We ran r2SCAN on a neutral H interstitial in Mo4SSe7 [P3m1] (36-atom cell, from the pure elements) (remark: doubtful: it includes the strain energy of another functional's geometry) and found that its formation energy is 1.30 eV.
When monoclinic InGaO3 is calculated with PBE, the formation energy is -1.61 eV per atom.
We ran SCAN on a neutral germanium vacancy (VGe) (site 2 of 2) in ordered Cd0.5Zn0.5GeO3 [R3] (40-atom simulation cell) and found that its net spin moment of the cell is 4 μB and its largest spin moment on one atom is 0.377 μB.
When a neutral sulfur vacancy (VS) in a sheet of SnSSe (36-atom simulation cell) is calculated with HSE06@PBE, the calculated widest gap near the Fermi level is 0.884 eV and the calculated gap between filled and empty levels is 0.884 eV.
When a neutral lanthanum vacancy (VLa) in La2Pd5Au5 [P-3m1] (36-atom simulation cell) is calculated with r2SCAN, the density of states within about 0.4 eV of the Fermi level is 0.391 states/eV per atom.
When cristobalite-like germanium(IV) selenide [I-42d] is calculated with PBE (remark: doubtful: it includes the strain energy of another functional's geometry), the formation energy is -0.25 eV per atom. Experiment gives GeSe2 (P21/c) a formation enthalpy of -102 kJ/mol (by combustion calorimetry in fluorine).
We ran PBE+D3(BJ) on a nanosheet of ordered Cd0.5Zn0.5Cl2 [C2/m] (2-layer slab) and found that its calculated smallest direct gap is 3.953 eV.
When a neutral iron vacancy (VFe) (next to 8 Fe) in D03-ordered triiron aluminide (32-atom host supercell, Al-rich regime) is calculated with r2SCAN+rVV10, the formation energy is 1.36 eV.
We ran PBE on SrTiO3 [R3m] and found that its highest zone-centre vibration of the computed cell is 803.4 cm⁻¹.
We ran HSE06@PBE on a (11-20)-oriented surface of In2AlAs3 [P3m1] (t_film = 6.3 Å) and found that its electron affinity is 4.47 eV.
When CsKAgSbCl6 [F-43m] is calculated with PBE+D3, the volume is 30.5 Å³ per atom.
We ran PBEsol on a (010)-oriented surface of TiTa2NbO8 [Imm2] (t_film = 6.9 Å) and found that its density of states within about 0.2 eV of the Fermi level is 0.547 states/eV per atom and its spin polarisation near the Fermi level is 13.97 %.
We ran PBE on a neutral calcium vacancy (VCa) in calcium monosulfide [R-3m] (+1.2% biaxial (111) strain, 32-atom supercell, Ca-rich conditions) and found that its formation energy is 7.24 eV.
We ran PBEsol on Heusler LiPd2Ge [Fm-3m] and found that its lattice constant a is 5.999 Å. Measurements on it find a = 6.01 Å (Heusler (L2_1A type), X-ray diffraction).
We ran r2SCAN+rVV10 on a nanosheet of BiSbSeTe2 [R3m] (2-layer slab) and found that its calculated band gap is 0.62 eV.
We ran PBEsol on a (11-20)-oriented surface of MgLa2TiO6 [R-3] (t_film = 5.6 Å) and found that its surface energy is 1.03 J/m².